DFT results

ordered Cd₀.₂₅Zn₀.₇₅O [Pm] | DFT-LDA (remark: doubtful: the gap is so narrow that the bands may be inverted) | harmonic average of the effective mass of holes over crystal directions 0.182 m0
NbMoN2 [P-3m1], +3% biaxial strain in the (11-20) plane, other dimensions held | GGA-PBEsol | mean nearest-neighbour distance 2.221 Å | min. Mo–1NN distance 2.211 Å | longest Mo bond length in the first coordination shell 2.220 Å
BiO2 [P42/mnm], started as rutile | MACE-MPA-0 (machine-learned potential) | energy relative to the fluorite phase -81.72 meV atom⁻¹
VSnS4 [Cmmm], at 6 GPa | GGA-PBE | total magnetic moment per atom 0.17 μB/atom
ordered Sn₀.₂₅Si₀.₇₅O₂ [Immm] | r²SCAN | formation energy -2.50 eV atom⁻¹
Ag₂Pb [Fm3̄m] | RPBE (remark: doubtful) | density of states N(E) averaged over approximately EF ± 0.2 eV 0.396 states/eV per atom
ordered Hf₀.₅Zr₀.₅O₂ [R3̄m] | GGA-PBE | a 3.611 Å | lattice constant c 17.69 Å | mass per unit volume 8.322 g cm⁻³ | mean nearest-neighbour distance 2.207 Å
GaAl₂As₃ [P3m1], +1.6% [11̄00] uniaxial strain, lateral dimensions fixed | GGA-PBEsol (remark: without LO-TO splitting) | highest phonon wavenumber at q = 0 (without LO–TO splitting) 364 cm⁻¹
ordered W₀.₇₅Mo₀.₂₅O₃ [P4], ε_[001] = +1%, uniaxial | SevenNet-0 (machine-learned potential) | strain-induced change in total energy 0.731 meV atom⁻¹ | stress along the uniaxial loading direction (positive for tension) 1.573 GPa
InSbSeTe₂, 2D sheet, in the BiSbSeTe₂ lattice | HSE06@PBE | calculated direct band gap 1.270 eV
CaZnO2 [R3m] | mBJ | calculated direct band gap 3.657 eV
beta-BeO, biaxially strained by -2% in the (001) plane | r²SCAN | static dielectric constant 6.6; vs observed: unstrained BeO (P63mc): static permittivity = 6.8 (ceramic)
Li₂CuBr₃ [P3̄m1] | HSE | calculated direct band gap 3.879 eV
Rb₂LuAgI₆ [Fm3̄m], in the K₂LuAgI₆ lattice | GGA-PBEsol | average electron effective mass 0.22 m0
InAgO [Cmme] | GGA-PBE | mass per unit volume 6.380 g cm⁻³ | mean nearest-neighbour distance 2.165 Å | a 6.421 Å | b-axis length 8.469 Å | lattice constant c 4.570 Å | mean Ag-site bond distance (CN = 2) 2.088 Å
Na₂NiO₂ [Immm] | DFT-LDA (remark: without LO-TO splitting) | highest phonon wavenumber at q = 0 (without LO–TO splitting) 619 cm⁻¹
wurtzite AlSb, biaxially strained by +2.4% in the (0001) plane | r²SCAN | mean atomic volume 30.7 Å3/atom; vs observed: unstrained AlSb (F-43m): volume = 28.86 Å³/atom (diffraction)
SnCO₄ [Cc], +2% biaxial strain in (001), no Poisson relaxation | HSE06@PBE | calculated direct band gap 4.189 eV
W₂TeO₉ [Cmmm] | GLLB-SC (remark: doubtful) | average electron effective mass 0.38 m0
ZrTiS₃Se [P3m1] | r²SCAN+D3(BJ) | formation energy -1.61 eV atom⁻¹
cubic perovskite SrZrO₃ | PET-OMat-S (machine-learned potential) | mean atomic volume 14.5 Å3/atom; vs observed: SrZrO3 (Pnma): volume = 13.79 Å³/atom (diffraction)
Ti₇NiSi₈ [Cm], biaxially strained by +0.8% in the (100) plane | MACE-MPA-0 (machine-learned potential) | mean atomic volume 14.6 Å3/atom
ordered Ge₂.₅Si₀.₅N₄ [F4̄3m], biaxially strained by -3% in the (001) plane | HSE06@PBE | calculated direct band gap 2.847 eV
MoSSe, 2D sheet | DFT-LDA (remark: doubtful: it includes the strain energy of another functional's geometry) | formation energy -0.88 eV atom⁻¹